Computed values

With HSE06, we obtain for In2Al2PAs3 [R3m] a lattice constant a of 4.130 angstrom, a unit-cell parameter c of 40.53 angstrom, a ρ of 4.487 g/cm^3, an avg. NN distance rNN of 2.495 angstrom, a min. As–1NN distance of 2.447 angstrom and a longest As–neighbour distance in the first coordination sphere of 2.647 angstrom.

Calculations on K2NaLiZn2Se4 [C222] with HSE06 yield a lattice constant a of 5.982 angstrom, a unit-cell parameter b of 13.97 angstrom, a unit-cell parameter c of 5.983 angstrom, a ρ of 3.685 g/cm^3 and an avg. NN distance rNN of 2.734 angstrom.

Calculations on Cd2OS [Pnma] with r²SCAN yield a lattice constant a of 5.912 angstrom, a unit-cell parameter b of 3.707 angstrom, a unit-cell parameter c of 13.82 angstrom, a ρ of 5.985 g/cm^3 and an avg. NN distance rNN of 2.270 angstrom.

With r²SCAN, we obtain for P2 V1 W1 [No. 164] a lattice constant a of 3.174 angstrom, a unit-cell parameter c of 6.329 angstrom, a ρ of 8.925 g/cm^3 and an avg. NN distance rNN of 2.402 angstrom.

In experiments on Ge (P43212), a = 5.93, c = 6.98 Å (st12) and the density is 5880 kg/m³ (γ, tP12, metastable, decompressed from high pressure). With r²SCAN, we obtain for ST12 Ge a lattice constant a of 5.948 angstrom, a unit-cell parameter c of 7.101 angstrom, a ρ of 5.761 g/cm^3, an avg. NN distance rNN of 2.484 angstrom and an avg. distance from Ge to its 4 NNs of 2.495 angstrom.

Calculations on Al1 Ca1 Ga3 O7 [No. 1] (ε_[010] = -1%, uniaxial) with HSE06 yield a lattice constant a of 5.584 angstrom, a unit-cell parameter b of 7.863 angstrom, a unit-cell parameter c of 7.994 angstrom, a ρ of 4.050 g/cm^3, an avg. NN distance rNN of 1.834 angstrom and a min. O–1NN distance of 1.730 angstrom.

Measurements on unstrained SiO2 (amorphous, fused quartz) find a density of 2200 kg/m³ (298 K). Calculations on moganite (SiO2) [No. 15] ((100) biaxial strain, ε = +1.5%) with r²SCAN yield a lattice constant a of 13.84 angstrom, a unit-cell parameter b of 4.940 angstrom, a unit-cell parameter c of 8.844 angstrom, a ρ of 2.555 g/cm^3, an avg. NN distance rNN of 1.612 angstrom and a min. O–1NN distance of 1.611 angstrom.

Calculations on Mg1 Te6 Zn5 [No. 156] with r²SCAN yield a lattice constant a of 4.356 angstrom, a unit-cell parameter c of 21.48 angstrom, a ρ of 5.256 g/cm^3, an avg. NN distance rNN of 2.657 angstrom, a min. Zn–1NN distance of 2.643 angstrom and a longest Zn–neighbour distance in the first coordination sphere of 2.665 angstrom.

Calculations on Cs2 Si1 Te4 Zn1 [No. 121] with HSE06 yield a lattice constant a of 9.192 angstrom, a unit-cell parameter c of 7.172 angstrom, a ρ of 4.766 g/cm^3, an avg. NN distance rNN of 2.822 angstrom and an avg. distance from Cs to its 10 NNs of 3.872 angstrom.

Experiment gives Ba2 Ir1 O4 (I4/mmm) a = 4.03, c = 13.333 Å (K2NiF4-type layered perovskite, tetragonal). With r²SCAN, we obtain for Ba2 Ir1 O4 [No. 139] a lattice constant a of 4.011 angstrom, a unit-cell parameter c of 13.35 angstrom, a ρ of 8.208 g/cm^3, an avg. NN distance rNN of 2.213 angstrom, a min. Ba–1NN distance of 2.679 angstrom and a longest Ba–neighbour distance in the first coordination sphere of 2.838 angstrom.

Calculations on C1 Ga3 Ge1 N3 [No. 6] (under 1.5 GPa pressure) with r²SCAN yield a lattice constant a of 5.202 angstrom, a unit-cell parameter b of 3.187 angstrom, a unit-cell parameter c of 5.517 angstrom, a ρ of 6.097 g/cm^3, an avg. NN distance rNN of 1.927 angstrom and a min. N–1NN distance of 1.899 angstrom.

In experiments on Zn0.5Mn0.5Se (alloy, wurtzite, P63mc), the density is 4.7869 g/cm³ (X-ray density, X-ray diffraction). With r2SCAN+rVV10, we obtain for Mn1 Se2 Zn1 [No. 115] a lattice constant a of 4.154 angstrom, a unit-cell parameter c of 5.294 angstrom, a ρ of 5.058 g/cm^3 and an avg. NN distance rNN of 2.521 angstrom.

With r²SCAN, we obtain for Al3 Ni2 Pt1 [No. 123] a lattice constant a of 2.935 angstrom, a unit-cell parameter c of 8.811 angstrom, a ρ of 8.610 g/cm^3 and an avg. NN distance rNN of 2.515 angstrom.

Calculations on Al1 Ga3 N3 Sb1 [No. 8] ((001) biaxial strain, ε = +2.4%) with r²SCAN yield a lattice constant a of 7.233 angstrom, a unit-cell parameter b of 7.156 angstrom, a unit-cell parameter c of 5.785 angstrom, a ρ of 5.625 g/cm^3, an avg. NN distance rNN of 2.037 angstrom and a min. Sb–1NN distance of 2.476 angstrom.

In the lab, Mg1 O6 V2 (C2/m) shows a = 9.279, b = 3.502, c = 6.731 Å (powder, X-ray diffraction, on the paper's own axes). With HSE06, we obtain for Mg1 O6 V2 [No. 12] a lattice constant a of 9.934 angstrom, a unit-cell parameter b of 3.494 angstrom, a unit-cell parameter c of 6.938 angstrom, a ρ of 3.098 g/cm^3, an avg. NN distance rNN of 1.722 angstrom and an angle between the a and c axes of the conventional cell of 98.55 degrees.

With r²SCAN, we obtain for Cu8 Ni1 Pt1 [No. 83] ((001) biaxial strain, ε = +1.6%) a lattice constant a of 5.781 angstrom, a unit-cell parameter c of 3.548 angstrom, a ρ of 10.67 g/cm^3, an avg. NN distance rNN of 2.507 angstrom, a min. Pt–1NN distance of 2.591 angstrom and a longest Pt–neighbour distance in the first coordination sphere of 2.621 angstrom.